Calculated properties

When AuCu$_{4}$Y (space group F$\bar{4}$3m, #216) ((001) plane strained biaxially by +3%) is calculated with SevenNet-l3i5 (machine-learned potential), the volume per atom is 15.5 A^3/atom.
When willemite-II trisilicon tetranitride (ε$_{biax}$ = +3% in the (111) plane, all other strains zero) is calculated with DFT (PBE), the E$_{strained}$ − E$_{unstrained}$ is 33.18 meV per atom and the mean in-plane stress (negative in compression) is 17.07 GPa.
When HfRh$_{3}$ (space group Pm$\bar{3}$m, #221) (under an applied pressure of 5 GPa) is calculated with DFT (PBEsol) (remark: without LO-TO splitting), the highest-frequency Γ mode without LO–TO splitting is 223 cm-1.
When tetragonal lead(II) titanate (space group P4mm, #99) ((001) plane strained biaxially by +0.8%) is calculated with PET-MAD-S 1.6 (machine-learned potential), the volume per atom is 13.0 A^3/atom. Measurements on unstrained PbTiO3 (P4mm) find a volume of 12.66 Å³/atom (90 K, diffraction).